Calculated properties

LaAg2Al2 in I4/mmm (-0.75% biaxial strain in the (110) plane) was studied in r²SCAN+SOC, where its cell volume per atom equals 21 Å^3/atom.
Ag2Fe2SeTe3 in C2 was studied in DFT (r2SCAN) (remark: not the ground state), where its calculated E_gap equals 0.0 eV.
2H-MoTe2 in P63/mmc (at 2 GPa) was studied in r²SCAN+rVV10, where its lowest zone-center optical phonon frequency (negative if imaginary) equals 30.11 cm^-1, its mean phonon thermal conductivity κph at a temperature of 300 K equals 19.05 W/m-K, its κph(300 K) perpendicular to the c axis equals 26.07 W/m-K, its κL along the c axis at 300 K equals 5.021 W/m-K and its direction-averaged lattice contribution to the thermal conductivity at 300 K with every element isotopically pure equals 20.55 W/m-K. As measured, MoTe2 (P63/mmc) at ambient pressure has a thermal conductivity of 2.5 W/(m K) (single crystal, along c, 300 K, TDTR) and a thermal conductivity of 19 W/(m K) (single crystal, in the basal plane, 300 K, beam-offset TDTR).
NbCsCl6 in R-3m, #166 was studied in DFT (r2SCAN), where its cell volume per atom equals 33 Å^3/atom.
Within DFT-PBEsol, WCaO4 in I41/a, #88 (-1.5% uniaxial strain along [001]) is found to have a total energy per atom referenced to zero strain of 1.013 meV atom⁻¹ and an applied uniaxial stress (σ > 0 for tension) of -1.708 GPa.
Within PET-OMat-S (machine-learned potential), AuPtSr8 in C2/m, #12 is found to have a transverse wave speed cT in a polycrystalline solid of 1.376 km s⁻¹ and a θD from the mean sound velocity of 126.2 K.
Within SevenNet-0 (machine-learned potential), NbTaCN in P-6m2, #187 is found to have an elastic modulus C44 of 88.45 GPa, a polycrystalline Poisson's ratio ν (Hill average) of 0.311, a longitudinal sound velocity vl (polycrystalline) of 6.357 km s⁻¹, a transverse wave speed cT in a polycrystalline solid of 3.328 km s⁻¹ and a θD from the mean sound velocity of 492.1 K.
IrMoVTa in F-43m, #216 was studied in hybrid DFT (HSE06), where its heat of formation equals -0.4 eV atom⁻¹.